Computed values

When Ca$_{6}$S$_{5}$Se (C2/m) (uniaxial strain ∥ [100]: -3%, transverse dimensions constant) is calculated with MACE-MPA-0 (machine-learned potential), the energy relative to the unstrained cell is 7.272 meV/atom and the uniaxial stress, positive in tension is -3.321 GPa.

We ran MACE-MPA-0 (machine-learned potential) on MgLa$_{2}$SiO$_{6}$ (I4/m) (-2.4% (001) biaxial strain) and found that its volume is 11.0 Å³/atom.

When yttrium dicarbide (Cmmm) is calculated with vdW-DF-cx, the calculated band gap is 0.00 eV. Measurements on YC2 (CaC2 type (C11a), body-centred tetragonal, I4/mmm) find a band gap of 0 eV (a metal, no gap).

We ran r2SCAN+D3(BJ) on Ca$_{4}$TeSeF$_{4}$ (Cmmm) (remark: doubtful) and found that its mean electron effective mass is 1.42 m_e.

We ran r2SCAN+SOC on Ti2Mg (Cmcm) and found that its volume is 18.4 Å³/atom.

We ran DFT-r2SCAN on SnSiC (P$\bar{3}$m1) (+1.5% axial strain in the [1$\bar{1}$00] direction) (remark: without LO-TO splitting) and found that its highest zone-center phonon frequency is 821 cm-1.

We ran HSE12 on Cu4Sb (I4/m) and found that its density of states within about 0.2 eV of the Fermi level is 0.221 states/eV per atom.

When ZrCrN (P4/nmm) is calculated with DFT-HSE06, the density of states within about 0.2 eV of the Fermi level is 0.377 states/eV per atom.

When Rb$_{2}$CaMgF$_{6}$ (Fm$\bar{3}$m) is calculated with DFT-r2SCAN, the volume is 15.2 Å³/atom.

When cubic barium difluoride (Fm$\bar{3}$m) (fluorite (C1) input geometry) is calculated with SCAN0, the calculated smallest direct gap is 9.881 eV. Experiment gives BaF2 (Fm-3m) a smallest direct gap of 11.0 eV (far-UV reflectance).

When CsRbLi$_{2}$I$_{4}$ (Imm2) (-1% (100) biaxial strain) is calculated with DFT-r2SCAN (remark: without LO-TO splitting), the highest zone-center phonon frequency is 324 cm-1.

We ran OFR2 on RhCu$_{4}$Al$_{5}$ (P4/m) and found that its density of states within about 0.2 eV of the Fermi level is 0.228 states/eV per atom.